formula, symmetry, case, lab value, method, remark, calculated E_gap [eV]
Ag2GeS3, Cmc2_1, using the r²SCAN-relaxed structure, band gap = 1.98 eV (optical absorption edge), LC-ωPBE, -, 6.55
Zn2P2S6, C2/m, -, band gap = 3.5 eV, OFR2, -, 2.17
Ba2B10O17, P-1, -, -, PBE0, it relaxed far from the starting structure, 8.27
Cs2Cd3Te4, Ibam, structure from r2SCAN with the rVV10 vdW correction, band gap = 2.45 eV (direct), CAM-B3LYP, -, 4.91